DFT results

trigonal yttrium oxide fluoride by PBE => energy of formation -3.9 eV/atom; vs experiment: formation enthalpy -1235 kJ/mol, or -4.266 eV/atom (powder, 298 K, oxide melt drop solution calorimetry)